| formula | symmetry | case | theory | remark | result | experiment |
|---|---|---|---|---|---|---|
| Mg$_3$Sc$_2$O$_6$ (magnesium scandium oxide) | R3m | - | MACE-MPA-0+D3(BJ) (machine-learned potential) | - | shear modulus (Hill average) 48.34 GPa; Young's modulus (Hill average) 129.6 GPa; elastic constant C11 217.7 GPa; elastic constant C12 138.3 GPa; elastic constant C13 77.20 GPa; elastic constant C33 205.6 GPa | - |
| Sr$_3$Ga$_2$O$_6$ (strontium gallium oxide) | I4/mmm | - | SevenNet-0 (machine-learned potential) | - | elastic constant C44 52.97 GPa; Poisson's ratio (Hill average) 0.302 | - |
| MgAg$_2$SiSe$_4$ | I$\bar{4}$ | - | HISS | - | volume 25.1 Å³/atom | - |
| TiNiC | P-62m | - | GGA-PBEsol | - | volume 9.5 Å³/atom | - |
| HfV$_3$S$_6$ (hafnium vanadium sulfide) | R$\bar{3}$ | - | GGA-PBEsol | doubtful | hole mass (harmonic mean over directions) 0.830 m_e | - |
| In$_3$Al$_3$P$_2$Sb$_4$ | P3m1 | in the Ga$_3$Al$_3$P$_2$Sb$_4$ lattice | r2SCAN meta-GGA | - | mean distance to the nearest neighbour 2.507 Å; mean distance from the In site to its 4 nearest neighbours 2.597 Å | - |
| TaV$_5$C$_3$ (tantalum vanadium carbide) | R3 | in the TaNb$_5$C$_3$ lattice | GGA-PBEsol | - | density of states within about 0.2 eV of the Fermi level 1.012 states/eV per atom | - |
| ZrPt3B | Pm-3m | - | HSE06 hybrid DFT | - | lowest optical phonon at the zone centre (negative if imaginary) -103.0 cm⁻¹ | - |
| CaGa$_2$O$_4$ (calcium gallium oxide) | P2$_1$ | - | HSE06 hybrid DFT | - | volume 13.8 Å³/atom | CaGa2O4 (P21/c): volume = 13.29 Å³/atom (diffraction) |
| Ga$_2$AlP$_2$Sb | I$\bar{4}$m2 | - | GGA-PBEsol | - | formation energy -0.31 eV/atom | - |
| Nb-Ag-In compound NbAgIn$_2$ | P4/mmm | - | GGA-PBEsol | - | elastic constant C13 97.05 GPa; elastic constant C33 172.2 GPa; elastic constant C44 65.62 GPa; Drude plasma energy (mean over directions) 4.163 eV; Drude plasma energy (in the basal plane) 4.090 eV; Drude plasma energy (along c) 4.306 eV | - |
| SnGeSi | Imm2 | - | OFR2 | doubtful: it relaxed to a cell whose proportions differ from the given one's by over 8% | density of states within about 0.2 eV of the Fermi level 0.479 states/eV per atom; mean Fermi velocity 11.77 10⁵ m/s | - |
| Lu$_3$TaO$_7$ (lutetium tantalum oxide) | C222$_1$ | - | GGA-PBEsol | - | lowest optical phonon at the zone centre (negative if imaginary) 63.95 cm⁻¹; mean electronic relative permittivity 4.691; long-wavelength refractive index (mean over directions) 2.166 | - |
| Hf-Zr-Li-Ag compound HfZrLiAg | P4mm | - | GGA-PBEsol | - | bulk modulus 55 GPa | - |
| AgRhS2 | P-3m1 | on the lattice of NaRhS2 | r²SCAN+D3(BJ)-ATM | - | lowest optical phonon at the zone centre (negative if imaginary) 10.91 cm⁻¹ | - |
| ordered Sn$_{0.375}$Ge$_{0.375}$Si$_{0.25}$ | R3m | - | PET-OMAD-S (machine-learned potential) | - | shear modulus (Hill average) 20.64 GPa; Young's modulus (Hill average) 55.00 GPa; elastic constant C11 84.69 GPa; elastic constant C12 35.33 GPa; elastic constant C13 37.43 GPa; elastic constant C33 105.9 GPa | - |
| ordered Cd$_{0.4}$Hg$_{0.4}$Zn$_{0.2}$Se | Imm2 | - | r2SCAN meta-GGA | - | computed band gap 0.30 eV | - |
| Sr$_3$AsP | Pmmn | - | evGW@r²SCAN | - | computed smallest direct gap 1.414 eV | - |
| Sr$_5$BaO$_6$ (strontium barium oxide) | C2/m | - | HSE06 hybrid DFT | - | computed band gap 4.41 eV | - |
| BaAu$_2$Ge$_2$ (barium gold germanide) | I4/mmm | - | mBEEF | - | formation energy -0.61 eV/atom | - |
| ordered ScP$_{0.8}$As$_{0.2}$ | Immm | - | SevenNet-l3i5 (machine-learned potential) | - | bulk modulus 92 GPa | - |
| Li-Rh-In compound LiRh$_2$In | Fm$\bar{3}$m | - | HSE06 hybrid DFT | - | density of states within about 0.2 eV of the Fermi level 0.439 states/eV per atom; mean Fermi velocity 8.109 10⁵ m/s | - |
| ordered Rb$_{0.5}$K$_{1.5}$Po | P$\bar{4}$m2 | - | PET-MAD-S 1.6 (machine-learned potential) | - | transverse speed of sound in a polycrystal 1.380 km/s; elastic Debye temperature 124.3 K | - |
| Li$_2$MgCdBiSb | Pmm2 | - | GGA-PBEsol | - | shear modulus (Hill average) 22.77 GPa; Young's modulus (Hill average) 56.91 GPa; Poisson's ratio (Hill average) 0.250; longitudinal speed of sound in a polycrystal 3.576 km/s; transverse speed of sound in a polycrystal 2.065 km/s | - |